Simulation summary

r2SCAN predicts that Nb4WO13 in P1 has an average volume per atom of 12 Å³ per atom.
r2SCAN gives the (001) surface of La4O5Te in I-4m2 a surface energy of 0.7 J m⁻².
HSE06 gives triclinic Ca2PbSnSi2O10 in #2 a computed electronic band gap of 4.0 eV.
BEEF-vdW predicts that hexagonal LuGa3 in #194 has a formation energy of -0.4 eV atom⁻¹. In experiments on LuGa3 (Pm-3m), the formation enthalpy is -209 kJ/mol (high-temperature direct synthesis calorimetry).